First-principles data

[PBE] MnCoPtNi₅ (Pmmm), -1% biaxial strain in the (001) plane: longest Ni–neighbour distance in the first coordination sphere = 2.622 Å, (001) out-of-plane strain = 0.748 %
[LDA] GeBi₃SbTe₇ (P3m1), +1.2% biaxial strain in the (0001) plane: harmonic mean of the directional hole effective masses = 0.112 mₑ
[PBEsol] Ca₃CdO₄ (Cmmm), -1.5% uniaxial strain along [100], other dimensions held: avg. NN distance rNN = 2.349 Å, shortest bond length from Ca to its first coordination sphere = 2.338 Å, longest Ca–neighbour distance in the first coordination sphere = 2.378 Å
[PBEsol] ordered Mg₀.₅Zn₀.₅S₀.₇₅Se₀.₂₅ (P3m1), -0.8% biaxial strain in the (0001) plane: (0001) out-of-plane strain = 0.635 %
[PBE] wurtzite AlN (P63mc): unit-cell parameter a = 3.129 Å, lattice constant c = 5.016 Å, crystal density = 3.201 g/cm3, avg. NN distance rNN = 1.902 Å, shortest Al nearest-neighbor distance = 1.902 Å; vs lab value: a = 3.111, c = 4.974 Å (hexagonal, ceramic, after sintering at 4.95 GPa and 1700 C, X-ray diffraction), density = 3.26 g/cm³ (hexagonal, theoretical)
[r2SCAN] VReS₄, 2D sheet, -1% biaxial strain in its plane: effective mass of electrons = 0.55 mₑ
[PBE] α-lithium oxide: calculated smallest valence-to-conduction band gap at the same k-point = 5.267 eV
[PBE] δ-tantalum nitride: heat of formation = -0.84 eV atom⁻¹; vs lab value: TaN (phase not stated): formation enthalpy = -58.2 kcal/mol (298 K)
[AM05] hexagonal Laves phase ScFe₂, spins ferromagnetic: total magnetic moment per atom = 0.82 μB/atom; vs lab value: ScFe2 (P63/mmc): net moment = 0.773 μB/atom (at 4 K, from magnetisation isotherms, on a powder)
[PBEsol] ordered Sn₀.₃Si₀.₇ (R3m), -1% biaxial strain in the (0001) plane: unit-cell parameter a = 4.036 Å, lattice constant c = 50.27 Å, crystal density = 3.882 g/cm3, avg. NN distance rNN = 2.407 Å, shortest bond length from Si to its first coordination sphere = 2.326 Å, longest Si–neighbour distance in the first coordination sphere = 2.595 Å
[HSE06@PBE] HgCl₂ (mercuric chloride), 2D sheet: electron affinity χ = 4.83 eV
[GLLB-SC] GaAlO₃ (Cm): calculated bandgap = 5.77 eV; vs lab value: GaAlO3 (alloy, R-3c): band gap = 6.45 eV (film, XPS energy-loss onset)
[PBEsol] Fe₇Co₄Ni₃ (P4/mmm), -1.5% uniaxial strain along [001] (remark: doubtful): E_strained − E_unstrained = 0.528 meV atom⁻¹
[rev-vdW-DF2] SnZnSe₂ (P-6m2): heat of formation = -0.37 eV atom⁻¹
[PBEsol] InS (indium monosulfide) (P6₃mc): structural energy difference relative to the Pnnm form = 254.4 meV atom⁻¹
[LDA] IrCo (P6₃/mmc), +1.2% biaxial strain in the (0001) plane (remark: not the ground state): DOS near EF (about ±0.2 eV) = 1.486 states/eV per atom, average Fermi velocity = 3.039 10⁵ m/s, spin polarization near the Fermi level = -3.47 %, largest on-site spin moment = 1.389 Bohr magnetons